First-principles data

| crystal | symmetry | system | theory | result | expt. |
|---|---|---|---|---|---|
| AgTi2 | I4/mmm, no. 139 | - | PBE | electronic DOS in a window of about ±0.2 eV centered on the Fermi energy 0.713 states/eV per atom; Fermi velocity averaged over the Fermi surface 3.317 10⁵ m/s | - |
| SrPd5 | P6/mmm | - | PBEsol | electronic DOS in a window of about ±0.2 eV centered on the Fermi energy 0.932 states/eV per atom; VRH shear modulus G 55.83 GPa; Young's modulus E in the Hill approximation 146.5 GPa; single-crystal elastic constant C11 185.0 GPa; single-crystal elastic constant C12 88.28 GPa; single-crystal elastic constant C13 96.19 GPa | - |
| SnAgPdSb | P3m1, no. 156 | - | r2SCAN | electronic DOS in a window of about ±0.2 eV centered on the Fermi energy 0.380 states/eV per atom; Fermi velocity averaged over the Fermi surface 8.605 10⁵ m/s; VRH shear modulus G 23.03 GPa; Young's modulus E in the Hill approximation 62.92 GPa; single-crystal elastic constant C11 107.9 GPa; single-crystal elastic constant C12 76.80 GPa | - |
| NiAs-type SnIr | - | - | PBEsol | electronic DOS in a window of about ±0.2 eV centered on the Fermi energy 0.383 states/eV per atom; Fermi velocity averaged over the Fermi surface 8.043 10⁵ m/s; intraband plasma frequency ωp (isotropic average) 6.282 eV; ħω_p,ab 6.798 eV; Drude plasma energy ħω_p along the c axis 5.093 eV; directionally averaged resistivity–mean free path product 11.19 10⁻¹⁶ Ω m² | - |
| InNi3N | Pm-3m, no. 221 | - | PBE | electronic DOS in a window of about ±0.2 eV centered on the Fermi energy 0.356 states/eV per atom | - |
| face-centered cubic iridium | - | - | r2SCAN | electronic DOS in a window of about ±0.2 eV centered on the Fermi energy 0.877 states/eV per atom; Fermi velocity averaged over the Fermi surface 8.174 10⁵ m/s; intraband plasma frequency ωp (isotropic average) 10.78 eV; directionally averaged resistivity–mean free path product 3.737 10⁻¹⁶ Ω m² | Ir (Fm-3m): product of resistivity and mean free path 3.8 10⁻¹⁶ Ω m² (film, 295 K, by Fuchs' model, Fuchs-Sondheimer fit of resistivity against thickness) |
| cubic dimagnesium stannide | - | at 1.5 GPa | LDA | electronic DOS in a window of about ±0.2 eV centered on the Fermi energy 0.066 states/eV per atom | - |
| AgMg | Pm-3m, no. 221 | on the lattice of YAg | PBEsol | electronic DOS in a window of about ±0.2 eV centered on the Fermi energy 0.331 states/eV per atom; Fermi velocity averaged over the Fermi surface 12.74 10⁵ m/s | - |
| γ-MoC | P-6m2 | at 20 GPa | r2SCAN | electronic DOS in a window of about ±0.2 eV centered on the Fermi energy 0.185 states/eV per atom; Fermi velocity averaged over the Fermi surface 6.170 10⁵ m/s; intraband plasma frequency ωp (isotropic average) 4.400 eV; ħω_p,ab 4.582 eV; Drude plasma energy ħω_p along the c axis 4.011 eV; directionally averaged resistivity–mean free path product 16.43 10⁻¹⁶ Ω m² | - |
| hcp elemental lithium | P63/mmc, no. 194 | - | PBE | electronic DOS in a window of about ±0.2 eV centered on the Fermi energy 0.488 states/eV per atom; Fermi velocity averaged over the Fermi surface 7.645 10⁵ m/s; intraband plasma frequency ωp (isotropic average) 6.559 eV; ħω_p,ab 6.470 eV; Drude plasma energy ħω_p along the c axis 6.735 eV; directionally averaged resistivity–mean free path product 9.566 10⁻¹⁶ Ω m² | Li (Im-3m): plasma energy 6.4 eV (Drude fit to optical data) |
| rock salt tin monoarsenide | - | - | optB88-vdW | electronic DOS in a window of about ±0.2 eV centered on the Fermi energy 0.357 states/eV per atom; Fermi velocity averaged over the Fermi surface 13.60 10⁵ m/s | - |
| rock-salt ScSe | Fm-3m | +1.5% uniaxial strain along [110] | PBE | electronic DOS in a window of about ±0.2 eV centered on the Fermi energy 0.643 states/eV per atom; Fermi velocity averaged over the Fermi surface 6.196 10⁵ m/s; intraband plasma frequency ωp (isotropic average) 5.775 eV; directionally averaged resistivity–mean free path product 9.781 10⁻¹⁶ Ω m²; strain energy per atom 1.044 meV per atom; uniaxial stress (+ tensile, − compressive) 1.105 GPa | - |